Computed values

At the GGA-PBE level, the (010) surface of CoNiGeSi [Pmc21] (5.9 Å film) shows a surface energy σ of 1.9 J/m2.
According to GGA-PBEsol, Zn3Ag [Imm2] has an average nearest-neighbor distance around Ag (CN = 12) of 2.746 Å.
According to HSE, a 2D sheet of monoclinic SnSSe [C2/m] (2 layers) has a computed bandgap of 1.6 eV. Experimentally, SnSSe (alloy, P-3m1) has a band gap of 1.59 eV (nanostructure, diffuse reflectance).
At the GGA-PBE level, the (100) surface of SrZnNF [P4/nmm] (7.3 Å film) (remark: doubtful: it includes the strain energy of another functional's geometry) shows a surface energy σ of 0.4 J/m2.
At the SevenNet-l3i5 (machine-learned potential) level, the (010) surface of Ta3CN2 [Cm] (8.9 Å film) shows a surface energy σ of 2.5 J/m2.
According to MACE-MPA-0 (machine-learned potential), monoclinic NiCoFe (001) [P2/m] (6.1 Å film) has a surface energy σ of 2.2 J/m2.
At the GGA-PBEsol level, orthorhombic NaSi2N3 [Cmc21] shows an a-axis lattice constant of 9.487 Å, a b lattice parameter of 5.497 Å, a c-axis lattice parameter of 4.877 Å, a mass density of 3.165 g/cm3, an average distance from each atom to its closest neighbor of 1.830 Å and an average nearest-neighbor distance around Na (CN = 5) of 2.467 Å. When it is measured, a = 9.468, b = 5.502, c = 4.878 Å (293 K, powder X-ray diffraction, on the paper's own axes).
According to GGA-PBE, cubic Al2ZnS4 [Fd-3m] has a computed bandgap of 2.5 eV. In the lab, it shows a band gap of 3.42 eV (spinel).